{"formula": "delafossite CuGaO2", "sg": "R-3m", "xc": "the RPA on formation and cohesion (on r2SCAN's orbitals)", "cohesive energy E_coh from ACFDT-RPA [eV/atom]": 4.30, "ΔE_f^RPA [eV/atom]": -1.57}
{"formula": "MgCd₂S₃", "sg": "No. 36", "xc": "the RPA on formation and cohesion (on r2SCAN's orbitals)", "cohesive energy E_coh from ACFDT-RPA [eV/atom]": 3.03, "ΔE_f^RPA [eV/atom]": -1.10}
{"formula": "Mg₂AgCd₈", "sg": "No. 123", "xc": "the RPA on formation and cohesion (on r2SCAN's orbitals)", "cohesive energy E_coh from ACFDT-RPA [eV/atom]": 1.27, "ΔE_f^RPA [eV/atom]": -0.032}
{"formula": "BaSnS₂", "sg": "No. 14", "xc": "the RPA on formation and cohesion (on r2SCAN's orbitals)", "cohesive energy E_coh from ACFDT-RPA [eV/atom]": 4.16}
{"formula": "D023 HfAl₃", "xc": "the RPA on formation and cohesion (on r2SCAN's orbitals)", "cohesive energy E_coh from ACFDT-RPA [eV/atom]": 4.41, "ΔE_f^RPA [eV/atom]": -0.40, "measured": "formation enthalpy = -148 kJ/mol, or -0.3835 eV/atom (powder, 300 K, high-temperature direct drop calorimetry)"}
{"formula": "Pt9In2Bi", "sg": "P4/mmm", "xc": "the RPA on formation and cohesion (on r2SCAN's orbitals)", "cohesive energy E_coh from ACFDT-RPA [eV/atom]": 5.14}
{"formula": "Sc3In5", "sg": "Cmmm", "xc": "the RPA on formation and cohesion (on r2SCAN's orbitals)", "cohesive energy E_coh from ACFDT-RPA [eV/atom]": 3.42}
{"formula": "SbSe₂", "sg": "No. 12", "xc": "the RPA on formation and cohesion (on r2SCAN's orbitals)", "cohesive energy E_coh from ACFDT-RPA [eV/atom]": 2.72, "ΔE_f^RPA [eV/atom]": -0.23}